DFT results

r²SCAN predicts that anti-NiAs-type niobium(III) nitride has an αV/3 at 300 K (r2SCAN, full QHA) of 5.0 ppm/°C and a fraction of the positive contribution to thermal expansion canceled by modes with negative Grüneisen parameters at 300 K (r2SCAN) of 0.0 %. When NbN (fcc, Fm-3m) is measured, the linear thermal expansion coefficient is 10.1 10⁻⁶/K.
r²SCAN gives SrPt3Al2 (P6/mmm) an αV/3 at 300 K (r2SCAN, full QHA) of 10.8 ppm/°C and a fraction of the positive contribution to thermal expansion canceled by modes with negative Grüneisen parameters at 300 K (r2SCAN) of 0.0 %.
r²SCAN+rVV10 gives rubidium silicofluoride (Fm-3m, #225) an αV/3 at 300 K (r2SCAN, full QHA) of 71.0 ppm/°C and a proportion of the expansion from positive-γ modes canceled by negative-γ modes at 300 K in r²SCAN of 0.0 %.
r²SCAN, fully quasi-harmonic predicts that AlRuReO6 (P4_2nm, #102) has an αV/3 at 300 K (r2SCAN, full QHA) of 4.1 ppm/°C.
r²SCAN, fully quasi-harmonic gives BaIrSbF (P4/mmm, #123) an αV/3 at 300 K (r2SCAN, full QHA) of 13.4 ppm/°C.
r²SCAN predicts that SnAs2O7 (C2) has an αV/3 at 300 K (r2SCAN, full QHA) of 3.2 ppm/°C and a fraction of the positive contribution to thermal expansion canceled by modes with negative Grüneisen parameters at 300 K (r2SCAN) of 19 %.
r²SCAN+rVV10 gives BIBO (C2, #5) an αV/3 at 300 K (r2SCAN, full QHA) of 13.7 ppm/°C and a fraction of the positive contribution to thermal expansion canceled by modes with negative Grüneisen parameters at 300 K (r2SCAN) of 4 %. When it is measured, the linear thermal expansion coefficient is 50.4 10⁻⁶/K (along b, 298.15 to 572.65 K, principal coefficient α2).
r²SCAN, fully quasi-harmonic predicts that PbFCl-type lanthanum fluoroselenide (P4/nmm, #129) has an αV/3 at 300 K (r2SCAN, full QHA) of 15.5 ppm/°C.